- B2 ScCu [Pm-3m], (110) surface plane, 4.6 Å thick: GGA-PBE nearest-neighbor distance averaged over all atoms 2.611 Å, slab thickness d between the centres of the outermost atoms 2.358 Å, separation of the closest pair of atoms 2.611 Å
- rock-salt TaC: GGA-PBE (remark: doubtful) D(E) averaged from about 0.4 eV below to about 0.4 eV above EF 0.318 states/eV per atom
- Pd6GeSi2 [P-62m], (10-10) surface plane, 17.0 Å thick: optB88-vdW computed bandgap energy 0.00 eV
- Hf2TiC3 [P-3m1], (10-10) surface, 11.1 Å film: DFT-LDA D(E) averaged from about 0.2 eV below to about 0.2 eV above EF 0.446 states/eV per atom
- ordered SnS1.5Se0.5 [Imm2], neutral selenium vacancy defect, supercell size: 24 atoms, reference: pure elements: PET-OMat-S (machine-learned potential) ΔEf 1.23 eV
- ordered Sn0.25Si0.75 [Pmn2_1]: WC volume per atom 23.6 Å³ per atom
- wurtzite InAs [P6_3mc], (10-10) surface plane, 15.1 Å thick: PET-MAD-S 1.6 (machine-learned potential) surface energy σ 0.50 J/m² [observed: InAs (F-43m): surface energy 0.43 J/m² (single crystal, (110) face, indentation)]
- SnGe2O6 [C2/c], bismuth on the tin site, site fraction 1/4: r²SCAN cell parameter a 10.06 Å, b lattice parameter 9.152 Å, lattice parameter c 5.604 Å, mean dopant–neighbour distance over the 6 closest atoms 2.247 Å, relative change in volume per atom 1.788 %
- La3Al11 [C2/m], neutral aluminum vacancy defect (10-fold site), simulation box of 28 atoms: rev-vdW-DF2 D(E) averaged from about 0.4 eV below to about 0.4 eV above EF 0.347 states/eV per atom
- tetragonal PbTiO3 [P4mm], neutral Ti-on-Pb antisite, 30-atom cell: GGA-PBEsol average outward breathing displacement of the defect's nearest neighbours -0.053 Å, maximum change in position of a host atom 0.132 Å
- TiS3 [P2_1/m], 2D sheet, 2-layer slab: rVV10 conduction band minimum below the vacuum level 5.22 eV
- ordered Hf0.8Zr0.2N [Immm]: GGA-PBE computed bandgap energy 0.00 eV
- In4AlPAs4 [Imm2]: GGA-PBEsol formation energy from the elements -0.24 eV atom⁻¹
- ordered Zr0.25Ti0.75O2 [C2/m]: GW (G₀W₀@PBE) computed bandgap energy 3.14 eV
- ordered In0.2Ga0.8As [R3m], (11-20) surface plane, 6.1 Å thick: DFT-LDA computed bandgap energy 0.23 eV [observed: In0.2Ga0.8As (alloy, F-43m): band gap 1.13 eV (film, 300 K, direct, epitaxial single crystal on (100) GaAs, n = 1e17 to 1e18 cm-3, electroreflectance)]
- Li2SrHfGe2 [P-62m], arsenic on the germanium site (next to 6 Li), site fraction 1/12: GGA-PBE ΔE_sub -0.92 eV
- B2PSb [P-4m2]: HSE06@PBE computed bandgap energy 1.19 eV
- C54 TiSi2 [Fddd], (010) surface, 6.1 Å film: GGA-PBE D(E) averaged from about 0.2 eV below to about 0.2 eV above EF 0.606 states/eV per atom
- NbMoS2Se2 [P-6m2], indium on the niobium site, site fraction 1/4: r²SCAN+rVV10 D(E) averaged from about 0.4 eV below to about 0.4 eV above EF 0.273 states/eV per atom
- NaSbO2 [C2/c], (001) surface plane, 6.6 Å thick: HSE06@PBE E_vac − E_VBM 5.52 eV
- CdZn4SSe4 [Imm2], (100) surface, 6.0 Å film: GGA-PBEsol E_vac − E_VBM 5.73 eV
- ordered Mg0.5Zn0.5O [Cm], (010) surface plane, 4.9 Å thick: PBE0@PBE computed min. direct gap 4.671 eV [observed: Mg0.5Zn0.5O (alloy, P63mc): band gap 4.5 eV (film)]
- Ba2SnTiO6 [Amm2], neutral barium vacancy defect, simulation box of 30 atoms: GGA-PBE (remark: doubtful: the moment doesn't fit the electron count, so bands are partly filled on this k-mesh) total spin moment per cell 1.888 μ_B, maximum spin magnetic moment on a single atom 0.164 μ_B
- ordered WS1.25Se0.75 [P3m1], neutral selenium antisite on the tungsten site (site 3 of 4), supercell size: 36 atoms, reference: pure elements: PET-OMat-S+D3(BJ) (machine-learned potential) ΔEf 4.69 eV